With PBE, we obtain for NaInF4 (R-3m) a conduction-band effective mass of 0.58 m_0. With r2SCAN, we obtain for HfMo2N3 (P-6m2, no. 187) (-1.2% biaxial strain in the (0001) plane) a lattice strain perpendicular to the (0001) planes of 0.675 %. Calculations on TiTaSi4 (F222) with LDA yield a unit-cell parameter a of 4.751 Å, a cell parameter along the b axis of 8.207 Å, a lattice parameter c of 8.509 Å, a density of 6.829 g/cm3 and a mean nearest-neighbour distance of 2.516 Å. With PBE, we obtain for GaTaC2 (P63mc, no. 186) an atomic volume of 14.0 Å³ per atom. Calculations on InAlN2 (P3m1, no. 156) with PBE0@PBE yield a calculated band gap of 2.57 eV. Measurements on Al0.5In0.5N (alloy, wurtzite, P63mc) find an optical gap of 2.56 eV (film, sputtered on sapphire, degenerate n-type 10^20-10^21 cm-3, Burstein-Moss shifted). Calculations on NiCu2Al (P2/m) (-0.5% biaxial strain in the (001) plane) with LDA yield an electronic density of states near the Fermi level (within about 0.2 eV) of 0.443 states/eV per atom and an average band velocity magnitude at E_F of 5.455 10⁵ m/s. With PBE, we obtain for a sheet of Hf2Pt2Se3S5 a calculated band gap of 0.90 eV. With PBE, we obtain for Mg2ZnO3 (Immm, no. 71) a unit-cell parameter a of 3.029 Å, a cell parameter along the b axis of 4.274 Å, a lattice parameter c of 9.073 Å, a density of 4.580 g/cm3 and a mean nearest-neighbour distance of 2.122 Å. Calculations on SnSiGe2 (Cm) (-3% biaxial strain in the (100) plane) with PBEsol yield a unit-cell parameter a of 13.79 Å, a cell parameter along the b axis of 3.996 Å, a lattice parameter c of 11.33 Å, a density of 5.102 g/cm3, a mean nearest-neighbour distance of 2.453 Å and a minimum first-shell distance around Sn of 2.547 Å. Calculations on rock-salt YSb (Fm-3m) with PBE yield an atomic volume of 29.8 Å³ per atom. When it is measured, the volume is 29.28 Å³/atom (diffraction). Calculations on Co5Ag2Cu (P3m1, no. 156) (-1.5% biaxial strain in the (0001) plane) with PBEsol yield an atomic volume of 12.0 Å³ per atom. Calculations on Nb5Ge3 (I4/mcm, no. 140) (-4.5% biaxial strain in the (110) plane) with CHGNet 0.3.0 (machine-learned potential) yield a strain-induced change in total energy of 35.56 meV/atom and an average in-plane normal stress (+ tensile, − compressive) of -8.270 GPa.